First-principles data

Within PBEsol, Nb2Mo3Ru3 intermetallic in Cmmm is found to have a cell volume per atom of 15.2 Å3/atom.
Within HISS, BaGa2Se2Te2 in Cccm is found to have a bulk modulus of 27 GPa.
Within PET-OMat-S (machine-learned potential), ilmenite-type nickel(II) titanate (R-3 chemical order, 25% hetero-pairs) is found to have a cell volume per atom of 10.4 Å3/atom. In the lab, NiTiO3 (R-3) shows a volume of 10.08 Å³/atom (diffraction).
Cs2CuAuCl2Br4 in I4/mmm (-2% axial strain in the [100] direction) was studied in LDA, where its calculated energy band gap equals 0.80 eV.